- RuCo2Si6 (P-3m1): DFT (PBEsol) formation energy -0.49 eV per atom
- VTaO4 (P-4m2): PW91 magnetic moment 0.33 μB/atom
- AgGa (R-3m): DFT (PBEsol) electronic density of states near the Fermi level (within about 0.2 eV) 0.340 states/eV per atom, direction-averaged Drude plasma frequency 9.254 eV, Drude ħω_p (ab-plane component) 9.840 eV, bare c-axis plasma frequency ω_p,c 7.952 eV, ρ_0λ averaged over transport directions 7.277 10⁻¹⁶ Ω m², ρ_0λ within the basal plane 6.370 10⁻¹⁶ Ω m²
- Si3Ge2Sn (P3m1), (0001)-plane biaxial strain: +3.6%: DFT (PBEsol) total energy per atom referenced to zero strain 27.86 meV per atom, average in-plane normal stress (+ tensile, − compressive) 5.089 GPa
- Mg3MnZn2O6 (P3m1), ordered, space group P3m1, 0% unlike pairs: DFT (PBE) (remark: doubtful: it includes the strain energy of another functional's geometry) E_rel (reference: P3m1 ordering, 25% unlike pairs) -0.568 meV per atom
- α-silicon nitride: GFN1-xTB (tight binding) cell volume per atom 11.4 A^3/atom; vs experiment: volume = 10.49 Å³/atom (diffraction)
- CaCoO2 (P4/mmm), -1.6% uniaxial strain along [100]: rigid-ion Morse (force field) total energy per atom referenced to zero strain 1.933 meV per atom, stress along the uniaxial loading direction (positive for tension) -3.243 GPa
- Ti2PtNiSi4 (Pm), -1% biaxial strain in the (001) plane: DFT-LDA first-shell Ni bond distance (max.) 2.367 Å, ε_zz (z normal to the (001) plane) 1.077 %
- SiGe (C2/c): PBE0@PBE theoretical energy gap 1.64 eV; vs experiment: Si0.5Ge0.5 (alloy, amorphous): optical gap = 1.43 eV (film, hydrogenated a-Si,Ge:H, about 50 at.% Ge, magnetron sputtered, Tauc plot)
- Mn2Se3O9 (P63/m): r2SCAN meta-GGA magnetic moment 0.57 μB/atom
- BaSrHf2O6 (P4/mmm), (001)-plane biaxial strain: +1.5%: DFT (PBEsol) cell volume per atom 14.4 A^3/atom
- cobalt (Fm-3m), +1.5% [111] uniaxial strain: revPBE magnetic moment 1.68 μB/atom; vs experiment: unstrained Co (close-packed cubic, Fm-3m): saturation moment per atom = 1.7 μB
- ThCr2Si2-type BaNi2As2, +1.2% [110] uniaxial strain: DFT (PBEsol) unit-cell parameter a 4.086 Å, c 11.58 Å, mass density 6.948 g/cm3, mean NN distance 2.541 Å, d_min(Ni–first shell) 2.334 Å, first-shell Ni bond distance (max.) 2.334 Å; vs experiment: unstrained BaNi2As2 (I4/mmm): a = 4.144, c = 11.633 Å (powder XRD)
- NaCl-type thallium bromide, under uniaxial strain of +2.4% in the [001] direction, other dimensions fixed: GW (G₀W₀@LDA) theoretical energy gap 3.25 eV; vs experiment: unstrained TlBr (CsCl type, Pm-3m): band gap = 2.68 eV
- NbMoN2 (P-6m2), at 10 gigapascals: rSCAN electronic density of states near the Fermi level (within about 0.2 eV) 0.369 states/eV per atom
- ordered Ge0.5Si2.5N4 (F-43m): DFT (PBE) theoretical minimum vertical band gap 3.540 eV
- NaMgPO3 (C2/c), constrained to the NaMgBO3 lattice: DFT (PBEsol) electronic density of states near the Fermi level (within about 0.4 eV) 0.178 states/eV per atom
- ordered Cd0.25Zn0.75O (Cm), at 12 gigapascals: PET-MAD-S 1.6 (machine-learned potential) cell volume per atom 11.8 A^3/atom
- LuRhCo (Imma): DFT (PBEsol) formation energy -0.52 eV per atom
- ordered PbS0.5Te0.5 (R-3m), +1% (11-20) biaxial strain, out-of-plane dimension fixed: optB88-vdW total energy per atom referenced to zero strain 1.979 meV per atom, average in-plane normal stress (+ tensile, − compressive) 0.963 GPa
- HfTiCN (R3m): r2SCAN meta-GGA electronic density of states near the Fermi level (within about 0.2 eV) 0.282 states/eV per atom, avg. Fermi velocity v_F 6.974 10⁵ m/s
- Sc2TaNbSe6 (R3), +2% biaxial strain in the (0001) plane: DFT (PBE) ε_zz (z normal to the (0001) plane) -1.610 %
- LuInTa2O8 (P2), +3% (001) biaxial strain, out-of-plane dimension fixed: rSCAN electron band mass 1.95 m₀
- CoPt3Ge4 (Pm): DFT (PBE) formation energy -0.41 eV per atom